Relaxed structures from a DFT study of interstitial Cr in GaAs (F-43m)

They can include metastable forms and reference structures, such as a clean host or a free molecule. Learned potentials proposed many of the starting structures, and made any amorphous part.

A periodic cell (As27CrGa27, charge +3, atomic moments summing to 2.7 μB), relaxed in r2SCAN:
55
Lattice="-8.502 0 8.502 0 8.502 8.502 -8.502 8.502 0" pbc="T T T"
Ga -2.82 0.111 2.791
Ga -8.374 5.655 2.798
As -4.232 4.237 4.204
As -7.053 7.087 4.229
As -9.88 9.914 4.229
Ga -2.825 2.836 5.606
Ga -5.639 5.649 5.608
Ga -8.473 8.498 5.637
Ga -5.744 0.087 5.703
Ga -8.437 2.786 5.681
Ga -11.315 5.659 5.739
As -7.073 4.269 7.039
As -4.26 7.09 7.025
As -12.699 9.899 7.05
As -7.071 9.92 7.04
As -9.889 12.717 7.027
As -9.879 7.086 7.057
Ga -2.826 5.661 8.336
Ga -8.402 0.089 8.367
Ga -5.719 2.777 8.384
Ga -5.667 8.503 8.443
Ga -8.501 5.65 8.475
Ga -14.133 5.658 8.479
Ga -11.32 8.469 8.478
Ga -8.485 11.322 8.461
As -9.851 15.576 9.841
As -9.905 4.236 9.879
As -12.727 7.06 9.884
As -7.084 7.091 9.853
As -15.557 9.903 9.913
As -9.887 9.885 9.862
As -4.257 9.914 9.855
As -12.738 12.695 9.878
As -7.051 12.719 9.862
Ga -8.5 2.837 11.284
Ga -11.319 5.647 11.293
Ga -5.771 5.655 11.282
Ga -14.133 8.468 11.292
Ga -8.506 8.47 11.296
Ga -11.318 11.218 11.296
Ga -5.639 11.337 11.301
Cr -11.336 14.252 11.273
As -9.911 7.061 12.702
As -12.751 9.885 12.726
As -7.085 9.909 12.675
As -15.587 12.719 12.727
As -9.899 12.71 12.71
As -12.773 15.574 12.759
Ga -8.508 5.66 14.106
Ga -11.317 8.471 14.108
Ga -14.152 11.322 14.128
As -9.938 9.906 15.533
As -15.569 15.53 15.544
As -12.748 12.718 15.562
Ga -11.313 11.336 16.977

A periodic cell (As64CrGa64, charge +2, atomic moments summing to 3.4 μB), relaxed in r2SCAN:
129
Lattice="-11.336 0 11.336 0 11.336 11.336 -11.336 11.336 0" pbc="T T T"
Ga -0.008 0.02 0.011
Ga -2.826 2.829 0.009
Ga -2.826 0.019 2.825
Ga -0.007 2.829 2.827
Ga -5.655 2.857 2.824
Ga -8.503 5.684 2.84
Ga -11.341 8.517 2.834
Ga -5.668 8.501 2.841
Ga -8.512 11.326 2.825
As -4.247 4.265 4.25
As -7.085 7.091 4.255
As -9.922 9.92 4.25
As -12.752 12.759 4.252
Ga -5.644 0.066 5.644
Ga -8.523 14.123 5.648
Ga -8.506 2.867 5.667
Ga -2.819 2.858 5.657
Ga -11.338 5.685 5.67
Ga -5.665 5.677 5.668
Ga -8.505 8.506 5.667
Ga -2.835 8.501 5.672
Ga -11.35 11.324 5.659
Ga -5.665 11.318 5.668
As -7.085 4.269 7.086
As -9.918 7.091 7.085
As -4.252 7.091 7.087
As -12.767 9.911 7.091
As -7.084 9.915 7.086
As -9.928 12.727 7.087
As -15.577 12.793 7.087
As -12.742 15.608 7.091
Ga -8.526 0.066 8.527
Ga -11.351 2.858 8.515
Ga -5.665 2.866 8.504
Ga -8.505 5.677 8.504
Ga -2.833 5.685 8.502
Ga -11.335 8.501 8.499
Ga -5.665 8.507 8.505
Ga -8.504 11.318 8.504
Ga -2.82 11.324 8.513
Ga -14.153 11.373 8.478
Ga -11.357 14.145 8.478
Ga -5.647 14.124 8.523
Ga -16.927 8.669 8.588
Ga -8.588 16.854 8.597
As -9.923 4.265 9.922
As -12.761 7.09 9.913
As -7.084 7.091 9.916
As -9.929 9.918 9.925
As -4.247 9.92 9.922
As -7.088 12.728 9.927
As -18.418 12.794 9.928
As -12.755 12.759 9.924
As -15.579 15.605 9.924
As -12.744 18.431 9.917
As -15.525 9.995 9.983
As -9.984 15.518 9.987
Ga -8.515 2.857 11.348
Ga -16.984 5.654 11.328
Ga -11.342 5.667 11.337
Ga -5.666 5.684 11.332
Ga -19.859 8.529 11.329
Ga -8.502 8.501 11.33
Ga -2.829 8.517 11.338
Ga -11.333 11.342 11.334
Ga -5.657 11.325 11.348
Ga -14.175 14.18 11.332
Ga -14.15 8.488 11.36
Ga -17.03 11.372 11.355
Ga -8.475 14.146 11.36
Ga -11.357 17.029 11.361
As -18.414 9.912 12.747
As -7.09 15.608 12.75
As -12.752 4.252 12.754
As -15.592 7.088 12.753
As -9.915 7.089 12.754
As -12.753 9.934 12.753
As -7.092 9.911 12.761
As -21.254 12.759 12.755
As -15.584 12.759 12.752
As -9.922 12.759 12.755
As -4.251 12.759 12.752
As -18.415 15.608 12.757
As -12.753 15.583 12.754
As -15.589 18.432 12.756
As -9.917 18.432 12.752
As -12.753 21.266 12.754
Ga -11.357 8.489 14.147
Ga -17.031 14.146 14.147
Ga -14.149 17.028 14.147
Ga -14.164 5.667 14.17
Ga -8.522 5.655 14.178
Ga -14.173 11.341 14.173
Ga -8.477 11.372 14.152
Ga -11.331 14.18 14.176
Ga -16.982 19.865 14.179
As -9.982 9.995 15.524
As -15.523 15.519 15.522
As -12.745 7.09 15.594
As -15.577 9.918 15.583
As -18.417 12.728 15.581
As -12.752 12.759 15.583
As -7.088 12.794 15.58
As -21.253 15.567 15.586
As -9.928 15.605 15.583
As -18.424 18.43 15.623
As -12.761 18.431 15.591
As -15.587 21.289 15.585
Ga -8.58 8.67 16.92
Ga -16.921 16.858 16.911
Ga -11.354 11.373 17.03
Ga -14.149 14.145 17.03
Ga -22.655 16.989 16.983
Ga -14.187 19.864 16.982
As -12.739 9.911 18.416
As -15.578 12.728 18.421
As -9.929 12.794 18.421
As -18.422 15.528 18.421
As -12.764 15.609 18.417
As -21.208 18.426 18.422
Cr -18.426 18.421 18.423
As -15.637 18.43 18.423
As -18.421 21.339 18.422
Ga -14.189 16.991 19.858
Ga -22.655 19.864 19.861
As -18.422 18.427 21.221
As -12.754 12.759 21.256
As -15.588 15.567 21.257
As -21.255 21.289 21.259

A periodic cell (As64CrGa64, charge +1, atomic moments summing to 3.9 μB), relaxed in r2SCAN:
129
Lattice="-11.336 0 11.336 0 11.336 11.336 -11.336 11.336 0" pbc="T T T"
Ga -2.835 0.001 2.835
Ga -5.655 2.837 2.832
Ga -8.501 5.675 2.836
Ga -11.336 8.518 2.833
As -7.086 7.088 4.249
As -12.753 12.756 4.245
As -4.252 4.259 4.251
As -9.914 9.922 4.251
Ga -5.668 0 5.668
Ga -8.504 2.837 5.68
Ga -2.833 2.837 5.655
Ga -11.336 5.671 5.68
Ga -5.669 5.675 5.667
Ga -14.172 8.504 5.667
Ga -8.5 8.506 5.668
Ga -11.337 11.341 5.655
Ga -5.669 11.337 5.667
As -7.084 4.259 7.083
As -9.913 7.089 7.084
As -4.251 7.089 7.085
As -12.74 9.911 7.073
As -7.087 9.924 7.086
As -9.911 12.748 7.073
As -15.598 12.769 7.074
As -12.764 15.6 7.073
Ga -14.236 11.273 8.435
Ga -11.338 14.174 8.444
Ga -8.502 0.001 8.5
Ga -11.336 2.836 8.508
Ga -5.681 2.837 8.503
Ga -14.172 5.671 8.5
Ga -8.503 5.67 8.503
Ga -2.837 5.675 8.499
Ga -17.004 8.504 8.499
Ga -11.337 8.492 8.503
Ga -5.669 8.506 8.499
Ga -8.501 11.339 8.5
As -9.918 4.255 9.917
As -12.753 7.081 9.919
As -7.085 7.089 9.914
As -15.598 9.911 9.931
As -9.911 9.91 9.909
As -4.253 9.922 9.914
As -12.81 12.7 9.862
As -7.073 12.749 9.91
As -18.427 12.755 9.918
As -15.599 15.599 9.908
As -9.864 15.646 9.865
As -12.761 18.437 9.909
Ga -11.336 0.008 11.336
Ga -14.165 2.836 11.336
Ga -8.507 2.837 11.335
Ga -16.992 5.67 11.336
Ga -11.336 5.665 11.336
Ga -5.68 5.67 11.335
Ga -19.839 8.518 11.336
Ga -14.169 8.492 11.335
Ga -8.504 8.492 11.336
Ga -2.834 8.517 11.335
Ga -17.016 11.341 11.335
Ga -11.336 11.28 11.337
Ga -5.656 11.341 11.336
Ga -14.228 14.174 11.334
Cr -11.327 14.16 11.331
Ga -8.443 14.174 11.339
Ga -11.336 17.065 11.335
As -7.073 9.91 12.74
As -15.597 18.434 12.739
As -12.754 4.255 12.753
As -15.587 7.089 12.758
As -9.92 7.081 12.752
As -18.42 9.922 12.757
As -12.763 9.911 12.762
As -15.599 12.748 12.76
As -9.861 12.699 12.812
As -21.255 12.755 12.752
As -4.245 12.755 12.753
As -18.426 15.589 12.75
As -12.804 15.643 12.805
As -7.073 15.601 12.764
As -9.911 18.437 12.761
As -12.752 21.262 12.751
Ga -11.337 2.837 14.164
Ga -14.169 5.67 14.169
Ga -8.501 5.67 14.171
Ga -17.004 8.506 14.172
Ga -11.336 8.492 14.168
Ga -5.668 8.504 14.173
Ga -19.84 11.34 14.168
Ga -14.172 11.339 14.171
Ga -8.435 11.272 14.236
Ga -17.017 14.173 14.168
Ga -11.334 14.173 14.229
Ga -14.233 17.07 14.232
As -12.758 7.089 15.587
As -15.586 9.924 15.584
As -9.932 9.91 15.598
As -12.762 12.748 15.599
As -18.421 12.75 15.586
As -7.074 12.769 15.597
As -21.257 15.589 15.581
As -15.598 15.578 15.596
As -9.909 15.6 15.599
As -18.42 18.424 15.588
As -12.741 18.434 15.595
As -15.588 21.256 15.588
Ga -11.337 5.67 16.991
Ga -14.173 8.506 17.003
Ga -8.5 8.505 17.004
Ga -11.336 11.34 17.016
Ga -19.839 14.173 16.99
Ga -14.17 14.174 17.017
Ga -17.004 17.009 17.004
As -12.758 9.922 18.419
As -15.588 12.75 18.42
As -9.92 12.756 18.426
As -18.411 15.577 18.409
As -12.751 15.588 18.425
As -21.268 18.434 18.41
As -15.588 18.425 18.419
As -18.419 21.257 18.419
Ga -11.336 8.518 19.838
Ga -14.169 11.34 19.839
Ga -16.991 14.174 19.839
Ga -19.773 17.072 19.772
As -12.754 12.755 21.254
As -15.581 15.589 21.256
As -18.411 18.434 21.267
As -21.256 21.263 21.256

A periodic cell (As27CrGa27, charge +2, atomic moments summing to 3.3 μB), relaxed in r2SCAN:
55
Lattice="-8.502 0 8.502 0 8.502 8.502 -8.502 8.502 0" pbc="T T T"
Ga -2.901 5.681 2.832
Ga -5.669 8.477 2.816
Ga -8.487 11.234 2.819
As -4.247 4.231 4.248
As -7.077 7.067 4.228
As -9.92 9.89 4.248
Ga -5.667 5.668 5.641
Ga -8.488 8.477 5.637
Ga -14.15 8.499 5.656
Ga -2.898 8.608 5.727
Ga -11.324 11.325 5.651
Ga -5.623 11.304 5.689
Ga -8.498 14.175 5.729
As -7.06 4.231 7.059
As -9.925 7.088 7.054
As -4.24 7.059 7.071
As -12.742 9.918 7.065
As -7.103 9.918 7.053
As -9.92 12.734 7.077
Ga -8.476 5.683 8.402
Ga -5.587 8.605 8.416
Ga -2.866 11.306 8.44
Ga -11.335 8.501 8.474
Ga -14.156 11.326 8.482
Ga -8.489 11.345 8.49
Ga -11.314 14.168 8.497
Ga -5.666 14.158 8.493
Ga -8.49 16.98 8.497
As -9.918 4.191 9.889
As -12.751 7.086 9.885
As -7.013 7.116 9.852
As -15.559 9.892 9.887
As -9.927 9.925 9.883
As -4.222 9.921 9.933
As -12.733 12.734 9.89
As -7.074 12.742 9.903
As -9.901 15.57 9.906
Cr -8.518 5.761 11.301
Ga -8.491 8.611 11.317
Ga -11.321 11.346 11.322
Ga -5.663 11.347 11.316
Ga -14.083 14.172 11.313
Ga -8.489 14.156 11.316
Ga -11.311 16.979 11.317
As -12.76 9.92 12.707
As -15.565 12.706 12.746
As -9.905 12.745 12.731
As -9.961 7.121 12.801
As -7.056 9.925 12.755
As -12.729 15.588 12.751
Ga -8.495 11.348 14.146
Ga -11.316 14.156 14.141
As -9.877 9.92 15.588
As -12.745 12.764 15.567
As -15.557 15.59 15.581

A periodic cell (As27CrGa27, charge +1, atomic moments summing to 4 μB), relaxed in r2SCAN:
55
Lattice="-8.502 0 8.502 0 8.502 8.502 -8.502 8.502 0" pbc="T T T"
Ga -5.629 2.821 2.809
Ga -8.458 5.663 2.835
Ga -11.291 8.493 2.838
Ga -2.893 5.557 2.932
As -4.253 4.188 4.309
As -7.04 7.073 4.253
As -9.873 9.906 4.253
Ga -8.492 2.83 5.678
Ga -11.302 5.645 5.664
Ga -5.63 5.688 5.681
Ga -14.124 8.453 5.675
Ga -8.44 8.507 5.664
Ga -11.255 11.321 5.68
As -7.011 4.208 7.065
As -9.876 7.082 7.068
As -4.202 7.074 7.093
As -12.753 9.949 7.051
As -7.032 9.916 7.083
As -9.873 12.749 7.095
Ga -8.383 5.597 8.431
Ga -11.363 8.576 8.422
Ga -11.302 2.816 8.493
Ga -14.129 5.641 8.492
Ga -16.957 8.491 8.508
Ga -5.616 8.506 8.492
Ga -14.127 11.33 8.542
Ga -8.441 11.334 8.49
Ga -11.287 14.167 8.508
As -9.879 4.223 9.93
As -12.723 7.073 9.92
As -7.021 7.084 9.928
As -15.542 9.904 9.926
As -9.871 9.931 9.921
As -4.203 9.908 9.925
As -7.043 12.746 9.924
As -12.702 12.752 9.922
As -9.873 15.582 9.925
Cr -9.909 7.05 9.972
Ga -11.304 11.335 11.35
Ga -14.126 8.502 11.354
Ga -8.376 8.588 11.418
Ga -16.945 11.319 11.354
Ga -14.12 14.149 11.35
As -9.872 7.074 12.772
As -12.707 9.913 12.759
As -6.999 9.95 12.809
As -15.537 12.741 12.76
As -9.872 12.748 12.752
As -12.704 15.576 12.755
Ga -11.303 8.5 14.176
Ga -14.122 11.327 14.169
Ga -16.947 14.147 14.178
As -9.874 9.902 15.595
As -12.708 12.738 15.586
As -15.544 15.572 15.596

A periodic cell (As27CrGa27, charge +1, atomic moments summing to 4 μB), relaxed in r2SCAN with forces of up to 0.12 eV/Å left:
55
Lattice="-8.502 0 8.502 0 8.502 8.502 -8.502 8.502 0" pbc="T T T"
Ga -2.811 0.027 2.809
Ga -5.657 2.878 2.802
Ga -2.859 5.687 2.843
Ga -5.692 8.5 2.833
Ga -8.503 11.326 2.841
As -7.104 7.085 4.247
As -4.261 4.258 4.254
As -9.931 9.928 4.257
Ga -2.858 8.503 5.649
Ga -5.695 11.324 5.649
Ga -2.848 2.842 5.667
Ga -5.682 5.682 5.655
Ga -0.016 5.676 5.662
Ga -14.178 8.509 5.69
Ga -8.509 8.505 5.656
Cr -9.786 4.359 6.957
As -7.079 4.253 7.09
As -9.937 7.104 7.087
As -4.26 7.088 7.075
As -12.759 9.923 7.083
As -7.109 9.928 7.08
As -9.935 12.763 7.077
Ga -2.849 5.674 8.492
Ga -11.371 8.503 8.518
Ga -5.658 8.533 8.459
Ga -0.005 8.503 8.502
Ga -14.18 11.32 8.512
Ga -8.524 11.346 8.491
Ga -2.876 11.325 8.524
Ga -5.698 14.189 8.508
Ga -8.424 5.776 8.622
As -9.915 4.272 9.943
As -12.778 7.087 9.926
As -15.602 9.917 9.92
As -9.936 9.925 9.905
As -4.257 9.927 9.911
As -12.761 12.752 9.907
As -7.108 12.758 9.907
As -9.933 15.59 9.906
As -7.026 7.154 9.963
Ga -8.544 8.512 11.324
Ga -11.368 11.319 11.323
Ga -14.178 14.136 11.329
Ga -8.512 14.184 11.324
As -9.928 7.093 12.749
As -12.777 9.915 12.744
As -7.032 9.879 12.682
As -9.943 12.756 12.726
As -12.808 15.65 12.684
As -15.603 12.76 12.752
Ga -8.418 11.227 14.051
Ga -11.47 14.264 14.083
As -9.917 9.914 15.562
As -12.798 12.771 15.569
As -15.603 15.594 15.576

A periodic cell (As27CrGa27, charge +3, net moment 3 μB), relaxed in HSE06:
55
Lattice="-8.502 0 8.502 0 8.502 8.502 -8.502 8.502 0" pbc="T T T"
Ga -0.01 0.005 0.013
Ga -2.827 2.83 0.03
Ga -5.701 5.713 0.034
Ga -0.015 2.829 2.828
Ga -8.507 5.715 2.828
Ga -5.673 2.859 2.857
Ga -2.855 5.681 2.857
As -4.261 4.261 4.265
As -7.076 7.093 4.258
As -9.946 9.927 4.259
Ga -8.512 8.519 5.627
Ga -8.512 2.83 5.699
Ga -2.851 2.858 5.672
Ga -5.67 5.681 5.671
Ga -0.018 5.71 5.698
Ga -11.228 5.784 5.818
Ga -5.809 11.274 5.82
As -7.088 4.256 7.079
As -4.253 7.096 7.073
As -12.765 9.926 7.077
As -9.935 12.762 7.086
As -9.855 7.159 7.175
As -7.159 9.856 7.165
Ga -5.699 2.829 8.494
Ga -8.511 5.619 8.516
Ga -2.827 5.71 8.494
Ga -11.402 8.52 8.518
Ga -5.62 8.518 8.513
Ga -8.513 11.395 8.514
As -9.939 4.256 9.95
As -7.166 7.16 9.86
As -15.611 9.928 9.913
As -9.863 9.858 9.868
As -12.764 12.757 9.911
As -7.091 12.761 9.946
As -9.927 15.593 9.922
As -12.771 7.096 9.957
As -4.26 9.927 9.954
Ga -5.794 5.776 11.215
Ga -11.225 11.275 11.204
Ga -14.203 8.551 11.329
Ga -11.33 16.999 11.332
Ga -8.514 8.519 11.407
As -9.949 7.093 12.775
As -7.08 9.929 12.772
As -12.764 9.994 12.766
Cr -12.754 12.748 12.777
As -15.589 12.756 12.766
As -9.938 12.758 12.766
As -12.762 15.53 12.77
Ga -11.328 8.553 14.2
Ga -14.198 17 14.2
As -9.917 9.926 15.619
As -12.765 12.758 15.62
As -15.602 15.592 15.607

A periodic cell (As27CrGa27, charge +2, net moment 4 μB), relaxed in HSE06 with forces of up to 0.11 eV/Å left:
55
Lattice="-8.502 0 8.502 0 8.502 8.502 -8.502 8.502 0" pbc="T T T"
Ga -2.822 0.051 2.801
Ga -2.842 5.638 2.824
Ga -5.705 8.438 2.8
As -4.262 4.24 4.238
As -7.111 7.035 4.235
As -9.912 9.949 4.237
Ga -8.517 8.487 5.601
Ga -5.704 0.052 5.675
Ga -2.843 2.843 5.652
Ga -5.683 5.637 5.652
Ga -11.281 5.827 5.741
Ga -2.817 8.436 5.678
Ga -5.756 11.153 5.756
As -7.099 4.222 7.063
As -4.26 7.037 7.077
As -9.865 7.135 7.141
As -7.157 9.827 7.138
As -12.763 9.946 7.081
As -9.924 12.75 7.067
Ga -5.701 2.817 8.511
Ga -8.514 5.595 8.489
Ga -11.405 8.487 8.486
Ga -5.62 8.486 8.492
Ga -0.009 8.492 8.49
Ga -8.513 11.36 8.489
Ga -11.319 14.172 8.505
Ga -5.708 14.173 8.474
As -7.163 7.137 9.838
As -9.867 9.828 9.843
As -9.926 4.222 9.918
As -12.765 7.038 9.903
As -15.589 9.885 9.908
As -4.263 9.947 9.898
As -7.103 12.75 9.913
As -9.941 15.606 9.907
As -12.749 12.733 9.951
Ga -5.747 5.826 11.235
Ga -11.269 11.153 11.224
Ga -16.97 11.319 11.308
Ga -5.683 11.344 11.326
Ga -8.55 14.175 11.295
Ga -8.51 8.486 11.379
As -9.913 7.034 12.745
As -12.762 9.828 12.743
As -7.115 9.95 12.742
Cr -12.763 12.722 12.742
As -10.007 12.732 12.724
As -12.766 15.657 12.74
As -15.518 12.731 12.761
Ga -8.558 11.319 14.175
Ga -16.978 14.173 14.186
As -12.777 12.734 15.532
As -9.936 9.883 15.576
As -15.587 15.605 15.573
Ga -11.325 11.319 16.969

A periodic cell (As27CrGa27, charge +1, net moment 5 μB), relaxed in HSE06:
55
Lattice="-8.502 0 8.502 0 8.502 8.502 -8.502 8.502 0" pbc="T T T"
Ga -2.818 0.056 2.789
Ga -8.435 5.658 2.792
As -4.232 4.238 4.207
As -7.06 7.085 4.218
As -9.891 9.92 4.219
Ga -2.817 2.83 5.621
Ga -5.644 5.655 5.614
Ga -8.484 8.494 5.628
Ga -5.704 0.039 5.676
Ga -8.432 2.766 5.679
Ga -11.323 5.658 5.679
As -7.07 4.258 7.041
As -9.894 7.084 7.05
As -4.247 7.084 7.032
As -12.718 9.903 7.043
As -7.069 9.91 7.04
As -9.893 12.734 7.037
Ga -8.433 0.042 8.403
Ga -5.71 2.764 8.398
Ga -2.819 5.657 8.403
Ga -8.497 5.655 8.466
Ga -11.319 8.48 8.47
Ga -5.657 8.494 8.453
Ga -8.484 11.321 8.456
As -12.795 12.688 9.817
As -9.854 15.633 9.826
As -9.905 4.239 9.877
As -12.732 7.067 9.879
As -7.079 7.083 9.863
As -15.568 9.903 9.893
As -9.896 9.902 9.869
As -4.249 9.921 9.864
As -7.064 12.734 9.868
Ga -8.491 2.83 11.29
Ga -11.319 5.651 11.294
Ga -5.707 5.657 11.29
Ga -14.142 8.479 11.292
Ga -8.497 8.48 11.291
Ga -11.322 11.277 11.291
Ga -5.649 11.332 11.295
Cr -11.319 14.157 11.283
As -9.904 7.069 12.709
As -12.745 9.902 12.717
As -7.072 9.903 12.693
As -15.577 12.734 12.718
As -9.85 12.69 12.768
As -12.784 15.63 12.755
Ga -8.493 5.656 14.119
Ga -11.322 8.48 14.116
Ga -14.157 11.322 14.128
As -9.922 9.905 15.541
As -15.569 15.558 15.544
As -12.747 12.734 15.55
Ga -11.321 11.332 16.965
Ga -14.147 14.158 16.97

A periodic cell (As27CrGa27, net moment 4 μB), relaxed in HSE06 with forces of up to 0.12 eV/Å left:
55
Lattice="-8.502 0 8.502 0 8.502 8.502 -8.502 8.502 0" pbc="T T T"
Ga -0.073 2.765 2.833
Ga -2.936 5.596 2.841
As -7.077 7.091 4.225
As -4.281 4.21 4.276
As -9.934 9.879 4.281
Ga -5.674 5.66 5.631
Ga -8.473 2.865 5.668
Ga -11.284 5.686 5.687
Ga -14.148 8.51 5.687
Ga -8.501 8.47 5.661
Ga -11.343 11.314 5.681
Ga -8.503 14.167 5.684
As -4.207 7.062 7.014
As -7.094 9.94 7.035
As -7.05 4.276 7.054
As -9.864 7.072 7.119
As -12.741 9.914 7.125
As -9.922 12.744 7.079
Ga -5.591 8.553 8.361
Ga -2.88 11.265 8.421
Ga -5.677 2.858 8.5
Ga -8.397 5.667 8.501
Ga -2.825 5.674 8.492
Ga -11.303 8.481 8.507
Ga -8.489 11.343 8.491
As -10.115 4.118 9.95
As -12.752 7.081 9.908
As -6.901 7.312 9.947
As -15.603 9.934 9.906
As -9.906 9.933 9.909
As -4.252 9.898 9.883
As -7.072 12.749 9.912
As -12.753 12.777 9.914
As -9.916 15.59 9.911
Cr -8.419 5.588 10.964
Ga -14.179 8.506 11.299
Ga -2.843 8.497 11.324
Ga -8.445 8.589 11.337
Ga -5.661 11.312 11.313
Ga -11.32 11.362 11.315
Ga -14.114 14.224 11.346
Ga -8.495 14.17 11.321
As -9.912 7.067 12.701
As -12.741 9.921 12.703
As -9.904 12.762 12.748
As -7.057 9.941 12.789
As -15.589 12.728 12.75
As -12.717 15.595 12.794
Ga -11.319 8.517 14.121
Ga -14.131 11.322 14.152
As -9.891 9.91 15.545
As -12.744 12.764 15.557
As -15.577 15.587 15.582
Ga -8.499 8.498 16.993
Ga -14.164 14.163 16.992

A periodic cell (As27CrGa27, charge +4, net moment 2 μB), relaxed in HSE06 with forces of up to 0.14 eV/Å left:
55
Lattice="-8.502 0 8.502 0 8.502 8.502 -8.502 8.502 0" pbc="T T T"
Ga -0.009 0.017 0.013
Ga -2.821 2.826 0.011
Ga -5.713 5.725 0.017
Ga -2.822 0.026 2.823
Ga -0.012 2.827 2.821
Ga -8.509 5.726 2.814
Ga -5.669 2.862 2.857
Ga -2.853 5.681 2.856
As -4.262 4.257 4.265
As -7.079 7.087 4.264
As -9.938 9.937 4.264
Ga -8.518 8.518 5.625
Ga -5.704 0.027 5.704
Ga -8.515 2.825 5.707
Ga -2.854 2.864 5.671
Ga -5.671 5.681 5.673
Ga -0.016 5.724 5.711
Ga -11.231 5.829 5.797
Ga -5.828 11.235 5.821
As -7.084 4.251 7.086
As -4.259 7.087 7.08
As -12.764 9.938 7.088
As -9.936 12.758 7.092
As -9.848 7.162 7.181
As -7.171 9.837 7.178
Ga -5.705 2.826 8.514
Ga -8.512 5.615 8.515
Ga -2.815 5.724 8.511
Ga -11.407 8.517 8.51
Ga -5.616 8.516 8.521
Ga -8.513 11.396 8.515
As -9.942 4.251 9.943
As -7.175 7.163 9.852
As -9.852 9.836 9.856
As -15.61 9.92 9.92
As -4.26 9.939 9.942
As -7.089 12.758 9.941
As -9.924 15.608 9.925
As -12.765 7.086 9.95
As -12.756 12.745 9.968
Ga -5.793 5.82 11.232
Ga -11.205 11.236 11.201
Ga -14.21 8.533 11.32
Ga -8.508 8.516 11.41
As -9.948 7.088 12.768
As -7.088 9.939 12.767
As -12.762 9.978 12.768
As -15.561 12.747 12.774
Cr -12.754 12.719 12.777
As -9.968 12.746 12.762
As -12.764 15.563 12.768
Ga -11.32 8.534 14.21
As -9.917 9.918 15.614
As -12.769 12.748 15.56
As -15.604 15.607 15.604

A periodic cell (As27CrGa27, charge -2, net moment 2 μB), relaxed in HSE06 with forces of up to 0.12 eV/Å left:
55
Lattice="-8.502 0 8.502 0 8.502 8.502 -8.502 8.502 0" pbc="T T T"
Ga -2.845 5.647 2.833
As -4.254 4.205 4.247
As -7.083 7.073 4.233
As -9.898 9.896 4.155
Ga -8.482 2.845 5.639
Ga -8.572 8.448 5.641
Ga -11.391 11.182 5.611
Ga -5.667 5.645 5.653
Ga -5.76 11.306 5.713
Ga -8.627 14.048 5.719
Ga -14.211 8.464 5.793
As -9.964 6.989 7.03
As -7.078 4.255 7.095
As -4.244 7.072 7.065
As -7.135 9.824 7.086
As -12.799 9.905 7.145
As -9.993 12.585 7.071
Ga -11.301 14.114 8.418
Ga -8.483 0.056 8.462
Ga -11.346 2.909 8.454
Ga -8.459 5.733 8.512
Ga -11.355 8.421 8.461
Ga -5.675 8.464 8.515
Ga -8.537 11.231 8.522
Ga -14.131 11.384 8.538
Ga -5.761 14.069 8.635
As -4.212 9.94 9.833
As -9.801 15.504 9.77
As -9.898 4.281 9.9
As -12.791 7.058 9.93
As -9.931 9.794 9.94
As -15.572 9.959 9.922
As -12.673 12.787 9.9
As -6.965 7.015 10.005
As -7.116 12.605 9.988
Ga -2.669 8.503 11.056
Ga -14.166 8.518 11.342
Ga -11.308 11.316 11.308
Ga -8.46 14.128 11.305
Ga -8.481 2.88 11.353
Ga -8.446 8.43 11.361
Ga -5.638 11.214 11.375
Ga -13.786 14.287 11.465
As -9.862 12.738 12.687
As -9.933 7.057 12.773
As -7.08 9.859 12.819
As -12.774 9.965 12.763
As -15.623 12.789 12.799
As -12.444 16.138 12.826
Ga -11.386 14.146 13.93
Cr -13.909 14.396 13.919
Ga -11.351 8.514 14.147
As -9.932 9.96 15.554
As -12.886 12.771 15.641
As -15.715 15.462 15.679

A periodic cell (As27CrGa27, charge -1, net moment 3 μB), relaxed in HSE06:
55
Lattice="-8.502 0 8.502 0 8.502 8.502 -8.502 8.502 0" pbc="T T T"
Ga -2.842 0.093 2.779
Ga -5.658 8.459 2.831
As -7.157 7.016 4.104
As -4.262 4.258 4.195
As -9.902 9.91 4.223
Ga -5.623 0.046 5.603
Ga -2.808 2.854 5.595
Ga -5.684 5.714 5.586
Ga -8.484 8.441 5.586
Ga -2.809 8.413 5.733
Ga -5.665 11.25 5.671
As -7.077 4.269 7.018
As -9.912 7.07 7.047
As -12.7 9.939 7.043
As -9.861 12.73 6.995
As -4.212 6.952 7.109
As -7.093 9.831 7.066
Ga -5.636 2.875 8.427
Ga -16.768 8.578 8.432
Ga -8.482 11.321 8.45
Ga -8.494 5.652 8.467
Ga -5.631 8.422 8.461
Ga -11.3 8.505 8.476
Ga -2.79 11.253 8.485
Ga -11.2 14.022 8.535
As -10.091 16.028 9.534
As -7.076 12.796 9.81
As -9.903 4.222 9.884
As -12.723 7.085 9.885
As -7.086 7.066 9.902
As -9.921 9.947 9.907
As -4.311 9.929 9.882
As -15.468 9.976 9.909
As -12.858 12.673 10.037
Ga -8.627 14.262 10.99
Cr -11.091 14.216 11.063
Ga -11.314 5.655 11.301
Ga -8.506 8.501 11.295
Ga -16.982 11.315 11.302
Ga -5.704 11.385 11.256
Ga -5.766 5.615 11.374
Ga -11.371 11.248 11.413
As -9.901 7.077 12.73
As -7.073 9.937 12.686
As -12.738 15.548 12.735
As -12.743 9.803 12.804
As -15.599 12.691 12.79
As -9.958 12.718 12.786
Ga -8.473 5.666 14.138
Ga -8.491 11.322 14.131
Ga -11.349 14.086 14.221
As -15.48 15.57 15.503
As -9.841 9.884 15.554
As -12.745 12.667 15.591
Ga -14.102 14.145 16.955
